Task: estimate the PBE result for a neutral O interstitial in Tl (P63/mmc) (under -1% of biaxial strain in the (0001) plane, 36-atom cell, from the pure elements).
Answer: E_f -0.91 eV

Q: What does PBE give for the (101) surface of HfO2 (P42/nmc) (11.9 Å film)?
A: The ⟨dNN⟩ is 2.053 Å, the vertical distance between the film's topmost and bottommost nuclei is 10.51 Å and the min. internuclear distance is 2.013 Å.

Task: estimate the PET-OMAD-S (machine-learned potential) result for neutral antisite Mo on the Ti sublattice (MoTi) in MoN₂Ti (Pmm2) (32-atom supercell, referenced to the pure elements).
Answer: E_f 2.40 eV

Q: What does PBEsol give for the (001) surface of FeSb2 (Pnnm) (7.8 Å film) (remark: doubtful)?
A: The electron work function is 4.36 eV.

Q: What does PBE0@PBE give for a HfO₄Zr(010) slab (Pmmn) (slab thickness = 8.9 Å)?
A: The electron affinity χ is 1.02 eV.

Q: What does r2SCAN+D3(BJ)-ATM give for K₂La₂O₁₂SnZr₃ (I4mm) (remark: doubtful: the cell and its end members may not have kept one structure)?
A: The ΔE_mix vs. P4/mmm KLaSn₂O₆ and P4/mmm KLaZr₂O₆ is -8.227 meV/atom.

Task: estimate the r²SCAN result for a HfS₄Ti(010) slab (Cmmm) (slab thickness = 4.2 Å).
Answer: ⟨dNN⟩ 2.430 Å, vertical distance between the film's topmost and bottommost nuclei 3.461 Å and min. internuclear distance 2.372 Å

As measured, BN (hexagonal (h-BN), P63/mmc) has a smallest direct gap of 6.4 eV (film, 300 K, photocurrent spectroscopy).
Q: What does HSE06 give for a nanosheet of BN (P6̄m2) (2L)?
A: The calculated smallest direct gap is 5.956 eV.

Q: What does PBE give for hexagonal CW (P6̄m2) ((0001) biaxial strain, ε∥ = +0.5%)?
A: The N(E) within ~0.4 eV of EF is 0.158 states/eV per atom.

Task: estimate the WC result for a Pb₃S₂Se(100) slab (Imm2) (slab thickness = 8.6 Å) (remark: doubtful: it includes the strain energy of another functional's geometry).
Answer: E_surf 0.41 J/m²

Q: What does PBEsol give for a neutral In-site vacancy (VIn) in CuInP₄Sn₂ (I4̄) (32-site supercell)?
A: The calculated largest energy gap near the Fermi level is 0.239 eV and the calculated energy gap between occupied and unoccupied states is 0.000 eV.

Task: estimate the PBE result for the (010) surface of GaAl5P2As4 (Cm) (18.0 Å film).
Answer: IP 5.29 eV

Q: What does PBE give for a CHfNTi(110) slab (P4/mmm) (slab thickness = 4.4 Å)?
A: The N(E) within ~0.2 eV of EF is 0.338 states/eV per atom.

Task: estimate the LDA (VWN) result for HfS₂Se₂Sn (P3m1).
Answer: calculated largest energy gap near the Fermi level 0.455 eV and calculated energy gap between occupied and unoccupied states 0.455 eV

Q: What does LAK give for a neutral Cu-site vacancy (VCu) in Al₂Cu (P3̄m1) (supercell of 27 atoms, under aluminum-rich conditions) (remark: doubtful: it includes the strain energy of another functional's geometry)?
A: The E_f is 0.60 eV.

Task: estimate the PBEsol result for As substituting for Bi (AsBi) in NiAs-type BiNi (substituted fraction x = 1/16).
Answer: N(E) within ~0.4 eV of EF 0.602 states/eV per atom